InAl3P3N (P3m1, No. 156) / r2SCAN / ΔEf -0.55 eV per atom
PbGe7 (I-42m, No. 121) / LDA / bulk modulus K 64 GPa
Na2Ga2OSe3 (C2, No. 5) / HISS / lowest optical phonon frequency at Γ (imaginary shown as negative) 65.86 cm⁻¹
Pb2TiNbO6 (P4/mmm, No. 123), -1% (001) biaxial strain / HSE06 / computed band gap Eg 0.00 eV
In2Al5As5Sb2 (R3m, No. 160) / PBEsol / average volume per atom 26.0 Å3/atom
LuIrSi3 (I4mm, No. 107) / PBEsol / electronic density of states near the Fermi level (within about 0.2 eV) 0.264 states/eV per atom
Pt2B (P63/mmc, No. 194) / PBEsol / ΔEf -0.20 eV per atom
PdAuIn4 (P4/mmm, No. 123) / OFR2 (remark: doubtful: it includes the strain energy of another functional's geometry) / ΔEf -0.38 eV per atom
cubic BaNbO3, pressure: 15 GPa / PBEsol / ν_VRH 0.303 / isotropic aggregate VP 7.463 km s⁻¹ / transverse sound velocity vt of the polycrystalline aggregate 3.967 km s⁻¹ / Debye temperature derived from elastic moduli 566.1 K
Rb2SrCdCl6 (Fm-3m) / LC-ωPBE / computed band gap Eg 11.06 eV
SrAg2S2 (P-3m1, No. 164) / vdW-DF3-opt1 / C33 99.39 GPa / C44 22.51 GPa / ν_VRH 0.326 / isotropic aggregate VP 4.200 km s⁻¹ / transverse sound velocity vt of the polycrystalline aggregate 2.133 km s⁻¹ / Debye temperature derived from elastic moduli 256.1 K
MgTiAuPt (F-43m) / PBEsol / bulk modulus K 151 GPa
BaSrScNbO6 (Cm, No. 8), +0.5% (001) biaxial strain / r2SCAN / computed minimum direct band gap 3.347 eV
zircon-type HfSiO4, +0.5% strain applied along the [001] axis / r²SCAN+rVV10 / strain energy 0.338 meV/atom / uniaxial normal stress (compression negative) 2.019 GPa
Cs2RbTlCl4 (I4/mmm, No. 139), +2% strain applied along the [001] axis / LDA / strain energy 1.932 meV/atom / uniaxial normal stress (compression negative) 0.845 GPa
La2O2Te (I4/mmm) / r2SCAN / average volume per atom 22.4 Å3/atom [experiment: volume = 22.13 Å³/atom (diffraction)]
LiNa2CuO2 (I4/mmm, No. 139) / RPA@r²SCAN / ΔEf -1.36 eV per atom
ZnTe (P6422, No. 181), -0.8% strain applied along the [1-100] axis / bond-order (force field) (remark: doubtful: it relaxed to a cell whose proportions differ from the given one's by over 8%) / strain energy 0.265 meV/atom / uniaxial normal stress (compression negative) -0.429 GPa
V3Hg (Pm-3n, No. 223) / HSE06 / computed band gap Eg 0.00 eV
body-centered cubic Ba, +3% (001) biaxial strain, out-of-plane dimension fixed / r2SCAN / electronic density of states near the Fermi level (within about 0.2 eV) 1.306 states/eV per atom / mean Fermi velocity ⟨vF⟩ 3.645 10⁵ m/s / intraband plasma frequency ωp (isotropic average) 2.676 eV / in-plane Drude plasma frequency 2.697 eV / c-axis unscreened plasma energy 2.635 eV / mean ρ0 × λ over crystal directions 28.61 10⁻¹⁶ Ω m²
Ni2In-type Fe2Ge / PBEsol+SOC / net magnetization 1.14 μB per atom
ReAlB4 (P6/mmm, No. 191) / rVV10 / computed band gap Eg 0.00 eV
La3FeBi (R3m, No. 160), +2% (0001) biaxial strain, out-of-plane dimension fixed / HSE12s+SOC / electronic density of states near the Fermi level (within about 0.2 eV) 0.673 states/eV per atom / strain energy 8.927 meV/atom / average in-plane stress (tensile positive) 2.210 GPa
AlLaSn (P4/nmm, No. 129) / r2SCAN / electronic density of states near the Fermi level (within about 0.2 eV) 0.626 states/eV per atom / c-axis unscreened plasma energy 2.248 eV / mean ρ0 × λ over crystal directions 21.78 10⁻¹⁶ Ω m² / ρ0λ within the basal plane 18.13 10⁻¹⁶ Ω m² / ρλ along the c-axis 36.51 10⁻¹⁶ Ω m²